Calculated properties

According to CHGNet 0.3.0 (machine-learned potential), rock-salt InN (lattice parameters set to HfN values) has a bulk modulus of 333 GPa. In experiments on unstrained InN (rocksalt, Fm-3m), the bulk modulus is 170 GPa. At the EAM (force field) level, TaTi₄W₅ (P4/mmm) shows a bulk modulus of 230 GPa. At the N12 level, LaSb (P4/mmm) shows a bulk modulus of 60 GPa. In experiments on LaSb (Fm-3m), the bulk modulus is 71.5 GPa (powder, high-pressure X-ray diffraction). According to r²SCAN, B1 CdO (lattice parameters set to CaO values) has a bulk modulus of 115 GPa. Experimentally, unstrained CdO (monteponite, Fm-3m) has a bulk modulus of 148 GPa (298 K, isothermal, K' fixed at 4). According to MACE-MPA-0 (machine-learned potential), Ru₂In₃Pb (Pmma) has a bulk modulus of 87 GPa. According to GGA-PBEsol, MoC (F-43m) has a bulk modulus of 252 GPa. At the GGA-PBEsol level, V₂WRe₂ (R-3m) shows a bulk modulus of 308 GPa. At the GGA-PBEsol level, FeCoPt (Pnma) shows a bulk modulus of 229 GPa. According to PET-OMat-S (machine-learned potential), Ta₄Co₃Ir₃Al₆ (C2) has a bulk modulus of 185 GPa. According to MACE-MPA-0 (machine-learned potential), LaFe₇O₁₂ (Im-3) has a bulk modulus of 161 GPa. According to EAM (force field), Ni3Al (I4/mmm) has a bulk modulus of 113 GPa. When Ni3Al (Pm-3m) is measured, the bulk modulus is 165 GPa (powder, energy-dispersive XRD in diamond anvil cell). At the r²SCAN level, MgHf₃N₄ (Pm-3m) shows a bulk modulus of 259 GPa. According to r²SCAN, La₂Ni₃MnGa₄ (P-4m2) has a bulk modulus of 95 GPa. At the MACE-MPA-0 (machine-learned potential) level, MgAlBr₆ (Fm-3m) shows a bulk modulus of 25 GPa. According to PET-OMat-S (machine-learned potential), TiNb3B4 (Pmm2) has a bulk modulus of 243 GPa. At the r²SCAN level, BeCd₆Se₇ (R3) shows a bulk modulus of 55 GPa. At the GGA-PBEsol level, NiPtSi₄ (P2₁2₁2) (lattice parameters set to NiPtGe₄ values) shows a bulk modulus of 87 GPa. At the r²SCAN level, ordered AlSe₀.₂S₀.₈ (Immm) (lattice parameters set to Sc₅SeS₄ values) shows a bulk modulus of 63 GPa. According to MACE-MPA-0 (machine-learned potential), Mg₇CuO₈ (P4/mmm) has a bulk modulus of 156 GPa. According to GGA-PBEsol, Sn3Ge12Si (R3m) has a bulk modulus of 61 GPa. At the GGA-PBEsol level, CaGa₂S₄ (I4/m) shows a bulk modulus of 23 GPa. According to PET-MAD-S 1.6 (machine-learned potential), In3AlP2Sb2 (Cm) has a bulk modulus of 55 GPa. According to PET-OMAD-S (machine-learned potential), Cs₂CaCd₂S₄ (C2/m) has a bulk modulus of 28 GPa. At the GGA-PBEsol level, Li₂MgCdN₂ (R3m) shows a bulk modulus of 99 GPa. According to PET-OMat-S (machine-learned potential), CoNiAl₅ (R3m) has a bulk modulus of 109 GPa. According to MACE-MPA-0 (machine-learned potential), VFeGaC (P6₃mc) has a bulk modulus of 153 GPa. At the PET-MAD-S 1.6 (machine-learned potential) level, PdHgIn4 (Imma) shows a bulk modulus of 60 GPa. According to PET-OMAD-S (machine-learned potential), SrIn (P6₃/mmc) has a bulk modulus of 21 GPa. At the SevenNet-l3i5 (machine-learned potential) level, RuIrCo4 (C2/m) shows a bulk modulus of 228 GPa. At the PET-OMat-S (machine-learned potential) level, NpSbSe (P4/nmm) shows a bulk modulus of 58 GPa. According to r²SCAN, Ca₃NbAu₄ (P4/mmm) has a bulk modulus of 73 GPa. At the GGA-PBEsol level, SrPbTeO₆ (P312) shows a bulk modulus of 86 GPa.